Computed values

GW (G0W0@PBE) predicts that GaBAs₂ in P4̄m2 has a calculated band gap of 0.9 eV.
PBEsol gives ordered Mg₀.₅Zn₀.₅Ga₀.₅Al₁.₅O₄ in R3m (+1.6% biaxial strain in the (0001) plane, other dimensions held) a hole eff. mass (directional harmonic avg.) of 1.944 m₀, a total energy per atom referenced to zero strain of 6.621 meV/atom and a direction-averaged in-plane stress σ_ip (positive for tension) of 6.935 GPa.
PBEsol gives ordered PbHf₀.₅Ti₀.₅O₃ in P4/mmm an a-axis lattice constant of 4.035 Å, a c of 7.985 Å, a volumetric mass density of 9.410 g/cm^3 and an average nearest-neighbor distance ⟨d_NN⟩ of 2.137 Å.
HSE06 predicts that LiDySe₂ in R3̄m has a largest on-site spin moment of 4.883 μB.
HSE06 predicts that SnSi₂O₆ in C222 has a calculated band gap of 5.0 eV.
PBEsol predicts that NaLaTi2Se6 in Amm2 has an atomic volume of 25 A^3/atom.
PBEsol gives monoclinic WP₂ (-2.25% uniaxial strain along [100], other dimensions held) a DOS within ~0.2 eV of E_F of 0.258 states/eV per atom, a total energy per atom referenced to zero strain of 11.26 meV/atom and a longitudinal stress in uniaxial tension (+) or compression (−) of -11.32 GPa.
PBEsol+D3(BJ) predicts that a sheet of As2Te3 has an EA of 4.1 eV.
CHGNet 0.3.0 (machine-learned potential) predicts that NiCu₂Zn in P4/mmm (+1.6% uniaxial strain along [110]) has a total energy per atom referenced to zero strain of 1.104 meV/atom and a longitudinal stress in uniaxial tension (+) or compression (−) of 1.762 GPa.
PBEsol gives BiAlO₃ in I4/mcm (on the lattice of LuAlO3) an average nearest-neighbor distance ⟨d_NN⟩ of 1.945 Å and a ⟨d⟩ from the Bi site to its 4 NNs of 2.390 Å.
PBE gives wurtzite BeTe in P63mc (remark: without LO-TO splitting) a maximum zone-center phonon frequency (no LO-TO splitting) of 494 cm-1. In experiments on BeTe (F-43m), the highest zone-centre phonon is 461 cm⁻¹ (film, Raman scattering).
PW91 gives Sr₂TiSnO₆ in P4/m an effective mass of electrons of 0.43 m₀.